Computed values

orthorhombic MnFeP2 (110) surface (space group Pmc2_1) by r2SCAN meta-GGA => O adsorption energy (r2SCAN) 0.55 eV
triclinic Sr16Y7Bi8MnO48 (space group P-1) by r2SCANh => theoretical band gap Eg 1.6 eV
orthorhombic FeNi2 (015) surface (space group Immm) by r2SCAN meta-GGA => surface energy per unit area 2.4 J/m2
SmFe2Al (space group Pmma) by r2SCAN meta-GGA => E_f -0.2 eV per atom
Ca5Ga2As6 (space group Pbam) by r2SCAN meta-GGA => ρ_calc 4.23 g/cm^3, energy relative to the most stable decomposition products -16 meV per atom, cohesive energy 3.69 eV per atom [experimental value: density 4.11 g/cm³ (orthorhombic, directly measured)]
tetragonal Li2Ag6Al (space group P4_2/mnm) by r2SCAN, harmonic => lowest zone-center optical phonon frequency from r2SCAN (imaginary modes shown as negative) 36 cm^-1, r2SCAN wavenumber of the highest optical mode at Γ excluding the non-analytical term 335 cm^-1, lowest wavenumber of the cell-doubling phonons calculated with r2SCAN (negative if imaginary) 21 cm^-1, r²SCAN minimum phonon frequency (negative if imaginary, otherwise set to 0) 0 cm^-1, highest frequency in the r²SCAN phonon dispersion 336 cm^-1, mode-averaged phonon frequency ω_avg from the r2SCAN meta-GGA 161 cm^-1
cubic Ti3Sb (space group Pm-3n) by r2SCAN meta-GGA => cell volume per atom 18 Å^3/atom [experimental value: volume 17.76 Å³/atom (diffraction)]
La3Pt8Ga3 (space group Pnnm), (100) surface by r2SCAN+rVV10 => WF 3.2 eV
monoclinic MgTi2O2(PO4)2 (space group P2_1/c) by py-sc-fermi, on r2SCAN's energies with HSE06's band edges (remark: or less) => common logarithm of the number of mobile holes per cubic centimetre at room temperature 0.00
orthorhombic MgPdAl (121) surface (space group Imma) by r2SCAN meta-GGA => surface energy per unit area 1.4 J/m2
Gd4Mg3Rh2 (space group P2/m) by r2SCAN meta-GGA => ρ_calc 6.64 g/cm^3, energy relative to the most stable decomposition products 15 meV per atom, cohesive energy 4.00 eV per atom, DOS(EF) 0.59 per eV per atom
orthorhombic MnSn15O32 (space group Fmmm) by r2SCANh => theoretical band gap Eg 3.0 eV
orthorhombic Pb3O2Br2 (space group Pnma) by r2SCAN+rVV10 => net magnetic moment μ 0.0 Bohr magnetons per atom
tetragonal Y2CoGa8 (space group P4/mmm) by r2SCAN meta-GGA => cell volume per atom 18 Å^3/atom
trigonal FeGa2F9 (space group P-3c1) by HSEsol => theoretical minimum direct band gap 5.38 eV, theoretical SOC-corrected band gap 5.34 eV, ρ_calc 4.19 g/cm^3
A15 Mo3Pt (space group Pm-3n), (100) surface by r2SCAN meta-GGA => surface energy per unit area 2.9 J/m2
tetragonal ThFe2Si2 (space group I4/mmm) by r2SCAN meta-GGA => bulk elastic modulus 126 GPa
triclinic Y7ZrSi8O28 (space group P1) by r2SCAN meta-GGA (remark: the magnetic order is undecided) => net magnetic moment μ 0.0 Bohr magnetons per atom
tetragonal Co3Ga2 (space group P4/mmm) by r2SCAN meta-GGA (remark: the magnetic order is undecided) => net magnetic moment μ 0.5 Bohr magnetons per atom
C16 Zr2Ni (space group I4/mcm) by r2SCAN meta-GGA => ρ_calc 7.29 g/cm^3, energy relative to the most stable decomposition products -1 meV per atom, cohesive energy 5.65 eV per atom, DOS(EF) 0.95 per eV per atom [experimental value: density 7.234 g/cm³ (single crystal, 293 K)]
tetragonal Ca15Cu16MnO32 (space group I4/mmm) by r2SCAN+U => bulk elastic modulus 136 GPa
orthorhombic Er2GaS (101) surface (space group Cmcm) by r2SCAN meta-GGA (remark: on (101), C next to Er, H to Er and Ga) => activation barrier Ea for dissociative adsorption of CH4(g) calculated with the r2SCAN functional 0.94 eV, ΔE‡_diss(CH4*, r²SCAN) 1.14 eV, ETS(CH4 dissociation, r²SCAN) 0.94 eV, DFT-r2SCAN energy of side-by-side CH4 dissociation products 0.13 eV
hexagonal Hf3GeN2 (20-21) surface (space group P6_3/mmc) by r2SCAN meta-GGA => surface energy per unit area 1.8 J/m2
ZnInAsTe (space group R3m), (11-20) surface by the study of adsorption in HSE06 (starting from r2SCAN+rVV10's structures) => HSE06 adsorption energy of O 1.46 eV, HSE06 adsorption energy of S 0.31 eV, HSE06 adsorption energy difference ΔE_O* − ΔE_S* 1.16 eV
Fe5Co6Al (space group Immm) by r2SCAN meta-GGA => E_f -0.3 eV per atom
orthorhombic Cu2ZnSnSe2S2 (space group Fmm2) by r2SCAN meta-GGA => E_f -0.5 eV per atom
tetragonal SrSnO3 by r2SCAN meta-GGA (remark: no self-trapped carrier was found) => energy gain on self-trapping of an excess electron 0.00 eV, small electron polaron binding energy on a metal or metalloid site 0.00 eV
CaNi3 (space group R-3m) by r2SCAN meta-GGA => mean specific surface energy of the Wulff polyhedron 1.44 J/m2, area fraction of the dominant facet family in the Wulff shape 25 %, flatness of the equilibrium crystal shape 1.11, degree of elongation of the equilibrium particle shape 1, sphericity (Wulff construction) 0.95, formation energy ΔEf for a 5 nm crystallite 0.046 eV per atom
monoclinic SrCoO3 (space group C2/m) by r2SCAN meta-GGA => net magnetic moment μ 0.2 Bohr magnetons per atom [experimental value: SrCoO3 (cubic perovskite, Pm-3m): saturation moment per atom 0.5 μB]
La4ScTe5 (space group R-3m) by r2SCAN meta-GGA => ρ_calc 6.35 g/cm^3, energy relative to the most stable decomposition products 30 meV per atom, cohesive energy 4.82 eV per atom, DOS(EF) 0.72 per eV per atom
tetragonal PrPt2Zn4 (310) surface (space group P4_2/mnm) by r2SCAN meta-GGA => surface energy per unit area 1.3 J/m2
AcGaN (space group P4/nmm), elements: metals by r2SCAN meta-GGA => ΔE for the lowest-energy site swap of two unlike atoms 2.05 eV